formula; space group; case; functional; remark; result; observed
CsMg₄P₂As; No. 123; As-site Si, 1 out of 4; HSE06; doubtful: it includes the strain energy of another functional's geometry; substitution energy E_sub 2.75 eV; -
Heusler Ni₂MnSn(110) surface; -; film 6.3 angstroms in thickness; PBEsol; -; work function φ 4.59 eV; -
Ta₅V₅Si₆; No. 38; -; optPBE-vdW; -; average DOS within approximately ±0.4 eV of the Fermi level 0.714 states/eV per atom; -
Pt9InSn2; P4/mmm; neutral Pt-on-Sn antisite, 24-atom cell, from the pure elements; r2SCAN; -; E_form 2.23 eV; -
WFe₅Al₄(110) surface; No. 123; film 8.1 angstroms in thickness; PBEsol; -; calculated electronic band gap 0.00 eV; -
uranium diarsenide (UAs₂); No. 62; (010) surface, film 7.6 angstroms in thickness; PBEsol; -; work function φ 4.05 eV; -
Fe₃CoNi; -; (112̄0) thin film, about 7 Å thick, with aluminum in place of the outermost iron; WC; -; magnetic moment 1.28 μ_B/atom; -
Ti2TaNbC2; P3m1; -; r2SCAN; -; enthalpy of formation -0.70 eV/atom; -
CuFeCoSn₂; No. 51; -; PET-OMat-S (machine-learned potential); -; bulk modulus B0 96 GPa; -
elemental erbium (Er); No. 194; (0001) surface, film 8.6 angstroms in thickness; PBEsol; -; work function φ 3.11 eV; Er (P63/mmc): work function 3.25 eV (polycrystal)
ScTiCo₂(110) surface; No. 123; film 4.2 angstroms in thickness; r2SCAN; doubtful; "average DOS within approximately ±0.2 eV of the Fermi level 0.757 states/eV per atom; spin polarisation near the Fermi level -21.81 %; maximum local spin moment 1.294 Bohr magnetons"; -
Mg₂Au₃Ag₃; No. 71; -; PBEsol; -; average DOS within approximately ±0.4 eV of the Fermi level 0.281 states/eV per atom; -
Ir₂CoGe₄; No. 12; -; SevenNet-l3i5 (machine-learned potential); without LO-TO splitting; maximum zone-center phonon frequency (no LO-TO splitting) 286 cm⁻¹; -
A15 Ti₃Ir; No. 223; -; r2SCAN-L; -; average DOS within approximately ±0.4 eV of the Fermi level 1.338 states/eV per atom; -
Fr₄HgAsP; No. 11; -; r2SCAN; -; calculated electronic band gap 0.54 eV; -
scheelite lutetium orthoniobate(001) surface; No. 88; film 8.1 angstroms in thickness; HISS; -; calculated min. direct gap 6.232 eV; -
ZrS2; R-3m; sheet, 2 layers; N12; -; VBM depth below vacuum 6.35 eV; ZrS2 (P-3m1): ionisation energy 6.9 eV (single crystal, (001) face, photoemission threshold)
SnGeO₃; No. 14; Ge-site Sb, 1 out of 8; HLE16; -; "calculated largest spacing between adjacent energy levels near the Fermi level 1.529 eV; calculated HOMO-LUMO energy gap ΔEHL 0.191 eV"; -
ZnBi₂F₈; No. 12; -; HSE06; -; calculated min. direct gap 6.244 eV; -
RbHoS₂(112̄0) surface; No. 166; film 4.0 angstroms in thickness; SevenNet-l3i5 (machine-learned potential); not the ground state; surface energy γ 0.41 J/m²; -
CoPt₇; No. 225; -; r2SCAN; -; volume per atom 14.9 A^3/atom; -
MoPt₂Ag(110) surface; No. 123; film 3.9 angstroms in thickness; r2SCAN+SOC; -; surface energy γ 2.10 J/m²; -
Au₈InSn₂(001) surface; No. 12; film 19.3 angstroms in thickness; optPBE-vdW; doubtful: the cells may differ in a second way, such as a distortion that only some of them made, so their differences needn't come from the stated change; average DOS within approximately ±0.2 eV of the Fermi level 0.379 states/eV per atom; -
rock-salt yttrium(III) nitride; No. 225; N-site Se, 1 out of 27; r2SCAN; -; "lattice parameter a 4.930 Å; mean distance between the dopant and its 6 nearest neighbours 2.660 Å; relative change in mean atomic volume 2.084 %"; -